Calculated properties

lithium strontium ruthenium oxide LiSr2RuO6 (Fm-3m, No. 225), neutral Li(Ru) defect, 40-atom supercell by r²SCAN → mean outward shift of the defect site's first shell of neighbours 0.099 Å, largest shift of a host atom 0.211 Å
ScRh3 (Pm-3m), (311) surface, 4.7 Å film by GGA-PBEsol → density of states within about 0.2 eV of the Fermi level 1.652 states/eV per atom
LaCoAl (Pbcm), Pd substituting for Co, 1 in 8 by GGA-PBEsol → density of states within about 0.4 eV of the Fermi level 0.772 states/eV per atom
indium gallium phosphide InGa3P4 (Pm-3m, No. 221) by r²SCAN → density 5.200 g/cm³, mean distance to the nearest neighbour 2.615 Å, lattice constant a 5.229 Å, mean distance from In to its 6 nearest neighbours 2.615 Å, mean distance from Ga to its 6 nearest neighbours 2.615 Å
Ba2Ag4Sn3Ge (P-4m2), neutral Ag-on-Sn antisite (4-fold site), 30-atom cell by HSE03 → density of states within about 0.4 eV of the Fermi level 0.430 states/eV per atom
In5GaAs4Sb2 (Pmm2), neutral In vacancy (site 1 of 5), 24-atom cell by PBE0 (remark: doubtful) → net spin moment of the cell 0.250 μB, largest spin moment on one atom 0.144 μB
Cs2Al2P2S (C2/m), (010) surface, 5.9 Å film by WC → ionization potential 3.73 eV
intermetallic La3Cu2Zn7 (C2/m, No. 12) by GGA-PBEsol (remark: doubtful: it relaxed to a cell whose proportions differ from the given one's by over 8%) → energy of formation -0.28 eV per atom
intermetallic Ni2AuSn4 (R-3m, No. 166), Pd(Au) defect, 1 of 4 replaced by HSE → density of states within about 0.4 eV of the Fermi level 0.286 states/eV per atom
Rh3Pt5 (C2), neutral Pt vacancy (next to 8 Pt and 4 Rh), 32-atom cell by HSE → density of states within about 0.4 eV of the Fermi level 1.096 states/eV per atom
CsKLi2Cd2O4 (Cm, No. 8) by r²SCAN → mean electron mass 0.38 electron masses
intermetallic Mo2NiAl9 (P1, No. 1), neutral v(Al) defect (site 1 of 5), 36-atom supercell by HSE → density of states within about 0.4 eV of the Fermi level 0.348 states/eV per atom
CaF2 (calcium difluoride) (Fm-3m, No. 225) by PET-MAD-S 1.6 (machine-learned potential) → energy of formation -4.27 eV per atom [experiment: formation enthalpy -1215 kJ/mol (298.15 K)]
Ag2TeCl6 (R-3, No. 148), sheet, layer number N = 1 by HSE06+D3(BJ) → ionization potential 7.91 eV
CdHfF6 (Fm-3m), (001) surface, 12.6 Å film by HSE → mean distance to the nearest neighbour 2.023 Å, distance between the film's outermost nuclei 12.47 Å, shortest distance between two atoms 1.909 Å
intermetallic HfCo6Zn5 (Cmmm, No. 65) by GGA-PBEsol → lattice constant a 4.060 Å, lattice constant b 12.15 Å, lattice constant c 5.760 Å, density 10.04 g/cm³, mean distance to the nearest neighbour 2.447 Å, shortest distance between two atoms 2.429 Å
Hg4Zn2Se3Te3 (P3m1, No. 156), Cu(Zn) defect (next to 4 Se), 1 of 6 replaced by GGA-PBEsol (remark: doubtful: the moment doesn't fit the electron count, so bands are partly filled on this k-mesh) → theoretical gap between filled and empty levels 0.000 eV
Ga5AlN3P3 (Cm, No. 8) by HSE → theoretical widest gap near the Fermi level 0.934 eV, theoretical gap between filled and empty levels 0.934 eV
Al6N2P3As (Cm, No. 8), O(N) defect (site 1 of 2), 1 of 6 replaced by GGA-PBEsol (remark: doubtful: the moment doesn't fit the electron count, so bands are partly filled on this k-mesh) → net spin moment of the cell 0.862 μB, largest spin moment on one atom 0.078 μB
intermetallic Ti2PdZn (I4/mmm, No. 139) by PET-MAD-S 1.6 (machine-learned potential) (remark: without LO-TO splitting) → top optical phonon 289 cm⁻¹
CdPo (F-43m), (110) surface, 11.8 Å film by LDA → ionization potential 5.07 eV
NaO (disodium peroxide) (P6_3/mmc, No. 194), (11-20) surface, 7.4 Å slab by MACE-MPA-0 (machine-learned potential) → surface energy 0.62 J/m²
LaYO3 (lanthanum yttriate) (Imma, No. 74), Ca(La) defect, 1 of 6 replaced by GGA-PBEsol (remark: doubtful: the moment doesn't fit the electron count, so bands are partly filled on this k-mesh) → net spin moment of the cell 0.768 μB, largest spin moment on one atom 0.228 μB
ε-iron monosilicide, (001) surface, 8.8 Å slab by GGA-PBEsol (remark: doubtful) → work function 4.56 eV
intermetallic LaPtGa2Al (Imm2, No. 44), (100) surface, 12.8 Å slab by r²SCAN+SOC → density of states within about 0.2 eV of the Fermi level 0.532 states/eV per atom
intermetallic Ti2RuAu (P4/mmm, No. 123), (110) surface, 6.4 Å slab by BEEF-vdW (remark: doubtful: it includes the strain energy of another functional's geometry) → surface energy 1.66 J/m²
GeSi7 (R-3m, No. 166), Sb(Si) defect (next to 6 Si), 1 of 28 replaced by r²SCAN → density of states within about 0.4 eV of the Fermi level 0.422 states/eV per atom
In2Ga3PAs4 (Imm2) by HSEsol → theoretical smallest direct gap 0.850 eV, hole mass (harmonic mean over directions) 0.118 m_e
intermetallic AuCuIn (I4/mmm, No. 139), (001) surface, 6.8 Å slab by PET-MAD-S 1.6 (machine-learned potential) → surface energy 0.72 J/m²
intermetallic Ti3Ta2NbRu6 (P4mm, No. 99) by r²SCAN → lattice constant a 4.392 Å, lattice constant c 9.371 Å
gallium aluminum nitride GaAl3N4 (Cc, No. 9), B(Ga) defect, 1 of 4 replaced by DD-RSH-CAM → theoretical widest gap near the Fermi level 5.393 eV, theoretical gap between filled and empty levels 5.393 eV [experiment: Al0.75Ga0.25N (alloy, wurtzite, P63mc): band gap 5.25 eV (film, 300 K, deep-UV photoluminescence)]
hexagonal ZrO (P-62m) by HSE → density of states within about 0.4 eV of the Fermi level 0.025 states/eV per atom